DFT results

NbW2Mo2 [Fmmm]; PET-MAD-S 1.6 (machine-learned potential); enthalpy of formation: -0.02 eV/atom
K3Ta2NbO9 [P4/mmm]; PBE (remark: doubtful: it includes the strain energy of another functional's geometry); enthalpy of formation: -2.63 eV/atom
BaCaPb2O6 [P4/mmm]; PBEsol; enthalpy of formation: -1.65 eV/atom
TiTaN2 [P-3m1]; PET-OMat-S (machine-learned potential); enthalpy of formation: -1.24 eV/atom
TaWN2 [Imm2]; r2SCAN; enthalpy of formation: -0.78 eV/atom
BiSbSeTe2 [R3m]; r2SCAN+rVV10 (remark: doubtful: it includes the strain energy of another functional's geometry); enthalpy of formation: -0.26 eV/atom
K3MoCl6 [Fm-3m]; MACE-MPA-0 (machine-learned potential); enthalpy of formation: -1.61 eV/atom
Cd2SnSiO6 [R3]; MACE-MPA-0+D3(BJ) (machine-learned potential); enthalpy of formation: -1.91 eV/atom
VMnZn6 [P4/mmm]; MACE-MPA-0 (machine-learned potential); enthalpy of formation: -0.03 eV/atom
ScAlN2 [P3m1]; optB88-vdW; enthalpy of formation: -1.93 eV/atom
InCuO [C2/c]; PBEsol; enthalpy of formation: -0.46 eV/atom
beta-Si3N4 [P63/m]; PBE (remark: doubtful: it includes the strain energy of another functional's geometry); enthalpy of formation: -1.00 eV/atom [experiment: formation enthalpy -828 kJ/mol, or -1.226 eV/atom (powder, 298.15 K, fluorine combustion calorimetry)]
MgZrTa2O8 [P2]; PBEsol; enthalpy of formation: -3.07 eV/atom
NbTi3Si4 [Pmmm]; PET-OMat-S (machine-learned potential); enthalpy of formation: -0.49 eV/atom
In4Se3S [P3m1]; PBE+D3 (remark: doubtful: it includes the strain energy of another functional's geometry); enthalpy of formation: -0.55 eV/atom
Ga2ScB3As6 [P3m1]; rev-vdW-DF2; enthalpy of formation: 0.06 eV/atom
ScCdInO4 [R3m]; AM05; enthalpy of formation: -2.11 eV/atom
Ac2ZnPb [Fm-3m]; r2SCAN; enthalpy of formation: -0.44 eV/atom
AgCuNiIn [F-43m]; PBEsol; enthalpy of formation: 0.07 eV/atom
ordered InP0.5Sb0.5 [P-4m2]; PET-OMAD-S (machine-learned potential); enthalpy of formation: 0.11 eV/atom
Sc2Ge3Te6 [R3m]; rev-vdW-DF2; enthalpy of formation: -0.58 eV/atom
ordered Cd0.5Zn0.5Se [Pmc21]; r2SCAN+D3(BJ) (remark: doubtful: it includes the strain energy of another functional's geometry); enthalpy of formation: -0.75 eV/atom
ordered W0.25Mo0.75S2 [Imm2]; SevenNet-0 (machine-learned potential) (remark: doubtful: it includes the strain energy of another functional's geometry); enthalpy of formation: -0.88 eV/atom
RuAl3 [P42/mnm]; r2SCAN; enthalpy of formation: -0.53 eV/atom
VW2CN2 [Cm]; r2SCAN (remark: doubtful: it includes the strain energy of another functional's geometry); enthalpy of formation: -0.66 eV/atom
LaBiFe2O6 [R3]; r2SCAN; enthalpy of formation: -2.06 eV/atom
Si2GeSn [P-6m2]; PBEsol; enthalpy of formation: 0.12 eV/atom
ScIn3N4 [Pm-3m]; PET-OMat-S (machine-learned potential); enthalpy of formation: -0.26 eV/atom
Cu2CoPtAl4 [Cmmm]; PBEsol; enthalpy of formation: -0.51 eV/atom
Fe2Co2PtNi [Amm2]; PBE; enthalpy of formation: -0.04 eV/atom
SbTaCl8 [P2]; PBE+D3(BJ); enthalpy of formation: -1.26 eV/atom
ordered MgS0.5Se0.5 [P3m1]; PBE; enthalpy of formation: -1.34 eV/atom